First-principles data

- InAl2GaBAs5 (space group Cm), +2% biaxial strain in the (001) plane: r2SCAN (remark: without LO-TO splitting) top zone-centre optical mode 577 1/cm
- Al2AsBi (space group C222, No. 21): r2SCAN (remark: without LO-TO splitting) top zone-centre optical mode 357 1/cm
- LaSe2 (space group P21/c): PBEsol (remark: without LO-TO splitting) top zone-centre optical mode 197 1/cm
- GaBr2I (space group P-1, No. 2), 6 GPa: PET-MAD-S 1.6+D3(BJ) (machine-learned potential) (remark: without LO-TO splitting) top zone-centre optical mode 329 1/cm
- Pb2Si5C (space group Cmm2, No. 35): PET-OMat-S (machine-learned potential) (remark: without LO-TO splitting) top zone-centre optical mode 673 1/cm
- CsAg2Br3 (space group Immm, No. 71): PBEsol (remark: without LO-TO splitting) top zone-centre optical mode 156 1/cm
- alpha-B: r2SCAN (remark: without LO-TO splitting) top zone-centre optical mode 1191 1/cm
- IrNiSi4 (space group R-3m): PET-OMAD-S (machine-learned potential) (remark: without LO-TO splitting) top zone-centre optical mode 392 1/cm
- Ti4SbN2S (space group P-6m2, No. 187): MACE-MPA-0 (machine-learned potential) (remark: without LO-TO splitting) top zone-centre optical mode 460 1/cm
- Mo8Pd (space group I4/mmm): PBEsol (remark: without LO-TO splitting) top zone-centre optical mode 264 1/cm
- KAuSe2O8 (space group P-1, No. 2): PBEsol (remark: without LO-TO splitting) top zone-centre optical mode 961 1/cm
- ordered MgSiP0.5Sb0.5As (space group C2, No. 5), (001)-plane biaxial strain: +3%: PBEsol (remark: without LO-TO splitting) top zone-centre optical mode 423 1/cm
- Sc2MnCo2Sn (space group P-3m1): PBEsol (remark: without LO-TO splitting) top zone-centre optical mode 271 1/cm
- Pb3GeO8 (space group R-3, No. 148): PBEsol (remark: without LO-TO splitting) top zone-centre optical mode 622 1/cm
- Ba3SrGa4Si4 (space group P-6m2), -2.25% uniaxial strain along [0001]: HSE06 (remark: without LO-TO splitting) top zone-centre optical mode 355 1/cm
- Hf3MoAl2 (space group P-3m1, No. 164): PBEsol (remark: without LO-TO splitting) top zone-centre optical mode 319 1/cm
- Cr3Si-type Ti3Pt, (111)-plane biaxial strain: -1%: PBEsol (remark: without LO-TO splitting) top zone-centre optical mode 316 1/cm
- ordered MgSe0.5Te0.5 (space group I-42d, No. 122), (100)-plane biaxial strain: -1.5%: PBEsol (remark: without LO-TO splitting) top zone-centre optical mode 302 1/cm
- rhombohedral BN, under uniaxial strain of -2% in the [11-20] direction: r2SCAN+rVV10 (remark: without LO-TO splitting) top zone-centre optical mode 1421 1/cm [expt.: unstrained BN (rhombohedral, ABC stacking, R3m): highest zone-centre phonon = 1366 cm⁻¹ (powder, Raman spectroscopy)]
- IrAl5 (space group Pmmm), +2.4% biaxial strain in the (010) plane: HISS (remark: without LO-TO splitting) top zone-centre optical mode 406 1/cm
- GaBP2 (space group P-4m2, No. 115): PET-OMAD-S (machine-learned potential) (remark: without LO-TO splitting) top zone-centre optical mode 661 1/cm
- Ti4Pt3NiGe4 (space group R3m): PBEsol (remark: without LO-TO splitting) top zone-centre optical mode 306 1/cm
- CsGeSbI6 (space group P312, No. 149): PBEsol (remark: without LO-TO splitting) top zone-centre optical mode 167 1/cm
- ordered Ga0.25Al0.75N (space group P-4m2, No. 115), (100)-plane biaxial strain: +1%: r2SCAN (remark: without LO-TO splitting) top zone-centre optical mode 828 1/cm